Calculated properties

compound	space group	case	method	remark	result	measured
GaAl2P3	Imm2	+2% biaxial strain in the (001) plane	r²SCAN	-	calculated bandgap energy 1.7 eV	-
Zr2TaAuN	P4/mmm, No. 123	-	AM05	-	V/N 16 Å³ per atom	-
W4NiGaC2	P-6m2, No. 187	-	HSE12s	-	calculated bandgap energy 0.0 eV	-
Sr4ZnCdAs4	Cm, No. 8	-	HSE06	-	calculated smallest direct gap 1.278 eV	-
LiGaSe2	P-4m2, No. 115	-	r2SCAN+D3(BJ)	-	V/N 23 Å³ per atom	LiGaSe2 (Pna21): volume 22.98 Å³/atom (diffraction)
CoAuIn3	P3m1, No. 156	-	MS2	-	formation energy per atom -0.1 eV/atom	-
In2ZrCl6	P-3m1, No. 164	-	TM	-	formation energy per atom -1.5 eV/atom	-
MnGa2SO3	P1, No. 1	-	PBEsol	not the ground state	polycrystalline transverse sound velocity 2.565 km s⁻¹; Debye temperature from elastic constants 348.0 K	-
Ag2CdVTe4	I-42m, No. 121	-	revTPSS	-	magnetization M 0.1 Bohr magnetons per atom	-
CsRbTe	P4/nmm, No. 129	-	PET-MAD-S 1.6 (machine-learned potential)	-	formation energy per atom -1.2 eV/atom	-
As4O2Se3S	P1, No. 1	-	r2SCAN+D3(BJ)	-	mean nearest-neighbour (NN) distance of selenium for a coordination number of 2 2.467 Å	-
wurtzite GaAs	P63mc	+3% biaxial strain in the (11-20) plane, other dimensions held	LDA	-	energy relative to the unstrained structure 20.97 meV/atom; average in-plane stress (tensile positive) 4.692 GPa	-
Sr2Pd	Fm-3m, No. 225	-	rev-vdW-DF2	without LO-TO splitting	top zone-centre optical mode 130 cm-1	-
CaAu2Ge2	I4/mmm, No. 139	-	HSE06	-	calculated bandgap energy 0.0 eV	-
BaAgGe3	I4mm, No. 107	-	MS1	-	V/N 23 Å³ per atom	-
W2Co3Al	Cmmm	-3.6% biaxial strain in the (001) plane, other dimensions held	PBEsol	without LO-TO splitting	top zone-centre optical mode 494 cm-1	-
CaSnPbTe3	Imm2, No. 44	-	r²SCAN	-	electron effective mass m* 0.14 m₀	-
Mg2Zr2Ga	I4/mmm, No. 139	-	PBEsol	without LO-TO splitting	top zone-centre optical mode 235 cm-1	-
In4PAs2Sb	Pmm2, No. 25	-	PET-MAD-S 1.6 (machine-learned potential)	-	softest optical mode frequency at q = 0 (negative if unstable) 45.43 cm-1; orientation-averaged phonon thermal conductivity at 300 K 12.43 W m-1 K-1; average lattice thermal conductivity of the isotopically pure crystal at 300 K 12.46 W m-1 K-1	-
ZrNbAs	I4/mmm, No. 139	-	r²SCAN	-	formation energy per atom -1.0 eV/atom	-
Ba2Zn4Bi3P	C222, No. 21	(001) in-plane biaxial strain of +1.5%	PBEsol	-	average in-plane stress (tensile positive) 1.407 GPa	-
Cu2CdSiS4	I-42m, No. 121	-	PBEsol	-	elastic stiffness constant C33 104.7 GPa; elastic stiffness constant C44 41.24 GPa; νH 0.339; isotropic aggregate VP 5.368 km s⁻¹; polycrystalline transverse sound velocity 2.651 km s⁻¹; Debye temperature from elastic constants 334.2 K	-
HfRu2In	P4/mmm, No. 123	-	LDA	-	formation energy per atom -0.4 eV/atom	-
WZnAl2	I-4m2, No. 119	-	HSE06	-	B0 158 GPa	-
Y2Ru2Zn	Immm, No. 71	-	MACE-MPA-0 (machine-learned potential)	-	softest optical mode frequency at q = 0 (negative if unstable) 70.98 cm-1	-
NbCo2Zn	Fm-3m	+2.4% biaxial strain in the (001) plane	PBEsol	without LO-TO splitting	top zone-centre optical mode 238 cm-1	-
Ca8Cd3Ag	P422, No. 89	using the Ca8Zn3Ag cell parameters	r²SCAN	without LO-TO splitting	top zone-centre optical mode 181 cm-1	-
Nb2CoIr3	C2/m	-	HSE06	-	density of states within about 0.4 eV of the Fermi energy 0.625 states/eV per atom; spin polarisation of the electronic states near the Fermi level -6.94 %; highest spin moment of any atom 2.082 μB	-
CrPt2Ni2	C2/m, No. 12	using the WPt2Ni2 cell parameters	PBEsol	-	softest optical mode frequency at q = 0 (negative if unstable) 122.5 cm-1	-
Tl2Ga3P3S3	Pm	-	HSE06	-	average Ga-site bond length (4 nearest neighbors) 2.355 Å	-
SnGeSiO6	P312, No. 149	-	PBEsol	doubtful	reciprocal of the direction-averaged inverse hole effective mass 2.963 m₀	-
La2Co2PbSi	P4mm, No. 99	-	PBEsol	-	magnetization M 0.2 Bohr magnetons per atom	-